First-principles data

Calculations on indium sulphide in #9 with r2SCAN+rVV10 yield an electron effective mass of 0.23 m_e. With r2SCAN, we obtain for K3NaP2O6F2 in #164 a mean Bader basin volume (K) of 19.1 Å³, a mean Bader basin volume (Na) of 8.2 Å³, a mean Bader basin volume (P) of 2.9 Å³, a mean Bader basin volume (O) of 17.5 Å³ and a mean Bader basin volume (F) of 16.3 Å³. With r2SCAN, we obtain for TiVSn4 in #140 a bulk modulus of 80 GPa. Calculations on Au5Zn6 in Immm with r2SCAN yield an interband ε2 (0.5 eV) of 97, an interband ε2 (0.75 eV) of 78, an interband ε2 (1 eV) of 40, an interband ε2 (1.25 eV) of 27, an interband ε2 (1.5 eV) of 17 and an interband ε2 (2 eV) of 11. Calculations on orthorhombic zinc monoantimonide with r2SCAN yield a gap slope with pressure of 25.2 meV/GPa, a calculated gap slope with log volume of -1.40 eV, a calculated least direct gap slope with log volume of -2.71 eV and a hydrostatic bulk modulus of 55.4 GPa. When ZnSb (Pbca) is measured, the bulk modulus is 54.75 GPa (single crystal, 300 K, Hill average of ultrasonic elastic constants). Calculations on CsBiCuTe3 in #11 with r2SCAN+rVV10 yield a mean Bader basin volume (Cs) of 39.6 Å³, a mean Bader basin volume (Bi) of 25.7 Å³, a mean Bader basin volume (Cu) of 15.3 Å³ and a mean Bader basin volume (Te) of 43.9 Å³. With r2SCAN, we obtain for Ra2CdB6O12 in R-3 an electron density of states mass of 0.49 m_e, an effective density of conduction states at 300 K of 8.7e+18 per cm³, a distance to the next conduction band of 2.00 eV, a hole mass of 3.3 m_e, a hole density of states mass of 9.9 m_e and an effective density of valence states at 300 K of 7.8e+20 per cm³. Calculations on Zr4CoPdP2 in #6 with r2SCAN yield a nearest neighbours (Co–P) of 2.36 Å, a nearest neighbours (Pd–P) of 2.48 Å, a nearest neighbours (Zr–Co) of 2.64 Å and a nearest neighbours (Zr–P) of 2.69 Å. With r2SCAN, we obtain for Y8PtGa2 in #12 (remark: metallic, and in good metals electrons carry most of the heat) a bulk over shear modulus of 2.20, a longitudinal sound speed of 3.97 km/s, a transverse sound speed of 2.11 km/s, a mean sound speed of 2.36 km/s, a Debye temperature of 234 K and a minimum lattice thermal conductivity of 0.50 W/(m K). Calculations on double perovskite Cs2AgInF6 in Fm-3m with r2SCAN yield an energy above hull of 0.0 meV/atom, a cohesive energy of 3.83 eV/atom and a density of 5.39 g/cm³. Calculations on MnCuAu2 in P4/mmm with r2SCAN yield a states at the Fermi level per eV per atom of its element (Mn 3d) of 0.25, a states at the Fermi level per eV per atom of its element (Cu 3d) of 0.079 and a states at the Fermi level per eV per atom of its element (Au 5d) of 0.068. Calculations on BiTaF8 in #11 with r2SCAN+rVV10 yield a calculated least direct gap of 5.22 eV and a calculated band gap with spin-orbit coupling of 4.76 eV. With r2SCAN, we obtain for potassium calcium fluoride in #62 an elastic constant (C44) of 19.8 GPa, an elastic constant (C55) of 31.6 GPa and an elastic constant (C66) of 23.2 GPa. Calculations on Ta4NiIr in #97 with r2SCAN yield a states at the Fermi level per eV per atom of its element (Ta 5d) of 0.92, a states at the Fermi level per eV per atom of its element (Ni 3d) of 0.36 and a states at the Fermi level per eV per atom of its element (Ir 5d) of 0.27. With r2SCAN, we obtain for Cs3MgZn2F9 in P-3m1 an electron mass (in the ab plane) of 0.49 m_e and an electron mass (along c) of 0.54 m_e. With r2SCAN, we obtain for V2FeGe in #40 an electrons per atom (filled shells, V 3d) of 4.0, a band centre from the Fermi level (filled shells, V 3d) of -1.98 eV, an electrons per atom (filled shells, Fe 3d) of 6.8, a band centre from the Fermi level (filled shells, Fe 3d) of -2.70 eV, an electrons per atom (filled shells, Ge 4s) of 1.4 and a band centre from the Fermi level (filled shells, Ge 4s) of -10.08 eV. Calculations on calcite-type chromium(III) borate with r2SCAN+U yield an elastic constant (C11) of 459 GPa, an elastic constant (C12) of 149 GPa, an elastic constant (C13) of 126 GPa, an elastic constant (C33) of 275 GPa, an elastic constant (C44) of 120 GPa and an elastic constant (C14) of 39.3 GPa. Calculations on Ca3SbP in #12 with r2SCAN+rVV10 yield a nearest neighbours (Ca–P) of 2.86 Å and a nearest neighbours (Ca–Sb) of 3.11 Å. Calculations on PuPt2Si2 in #129 with r2SCAN yield an electrons per atom (filled shells, Si 3p) of 2.7 and a band centre from the Fermi level (filled shells, Si 3p) of -4.16 eV. Calculations on La2Zn4Ga3Si in P-4m2 with r2SCAN yield an electrons per atom (filled shells, La 5d) of 2.4, a band centre from the Fermi level (filled shells, La 5d) of -2.52 eV, an electrons per atom (filled shells, La 4f) of 0.2, a band centre from the Fermi level (filled shells, La 4f) of -1.64 eV, an electrons per atom (filled shells, Zn 3d) of 9.9 and a band centre from the Fermi level (filled shells, Zn 3d) of -7.67 eV. Calculations on C10H16O2 in #9 with r2SCAN+rVV10 yield an energy above hull of 105 meV/atom, a cohesive energy of 4.55 eV/atom and a density of 1.33 g/cm³. With r2SCAN, we obtain for Ba2SrWO6 in #87 a field gradient Vzz (Ba) of -11.1 ×10²¹ V/m², a field gradient's asymmetry (Ba) of 0.00, a quadrupole coupling size (Ba) of 63.5 MHz, a highest NQR line (Ba) of 31.7 MHz, a field gradient Vzz (Sr) of -0.41 ×10²¹ V/m² and a field gradient's asymmetry (Sr) of 0.00. Calculations on Fe3Al in P63/mmc with r2SCAN yield a site moments (Fe) of 2.60 μB and a site moments (Al) of -0.16 μB. In experiments on Fe3Al (phase not stated), the ordered moment is 2.18 μB (for Fe, Fe B site, ordered alloy). With r2SCAN, we obtain for Sc2Pd2Ga in #71 an electrons per atom (filled shells, Ga 4p) of 2.7 and a band centre from the Fermi level (filled shells, Ga 4p) of -2.71 eV.